First-principles data

MgCu5 [P6/mmm] / HISS+SOC / theoretical bandgap energy 0.0 eV
PdNi5 [Cmmm] / PBEsol+DMFT / theoretical bandgap energy 0.0 eV
Sb4GaP4As [Imm2], on the lattice of In4GaP4As / HSE12s / theoretical bandgap energy 0.0 eV
GePb2Te3 [P-3m1], at 4 GPa / PBEsol / theoretical bandgap energy 0.3 eV
AgZnGaS3 [Cm] / PBEsol / theoretical bandgap energy 0.7 eV
CdAl2O4 [Pnma] / DD-r²SCANH / theoretical bandgap energy 5.8 eV
GeSe2 [C2221, No. 20] / HSE06 / theoretical bandgap energy 2.1 eV; vs experiment: GeSe2 (amorphous): optical gap 2.1 eV (298 K)
ordered Ba0.5Ca0.5Te [R-3m, No. 166] / GLLB-SC / theoretical bandgap energy 3.0 eV
AgCu6In [P-6m2, No. 187] / HSE06 / theoretical bandgap energy 0.0 eV
ZrTe2 [R-3m, No. 166], +2.4% uniaxial strain along [11-20] / HSE06+D3(BJ) / theoretical bandgap energy 0.0 eV
ZnGeAs2 [R3m, No. 160], on the lattice of ZnSnAs2 / vdW-DF-cx / theoretical bandgap energy 0.0 eV; vs experiment: unstrained ZnGeAs2 (I-42d): band gap 1.15 eV
Fr2Mn2BrCl5 [Amm2, No. 38] / SCAN+rVV10 (remark: not the ground state) / theoretical bandgap energy 2.6 eV